| formula | symmetry | system | experimental value | theory | remark | highest optical phonon frequency at Γ [cm^-1] |
|---|---|---|---|---|---|---|
| La3SbTe2 | Immm | - | - | PBEsol | without LO-TO splitting | 155 |
| wurtzite ZnTe | P63mc | +0.75% uniaxial strain along [11-20] | unstrained ZnTe (zinc blende, F-43m): highest zone-centre phonon = 177 cm⁻¹ (single crystal, 300 K, off-resonance Raman) | PBEsol | without LO-TO splitting | 183 |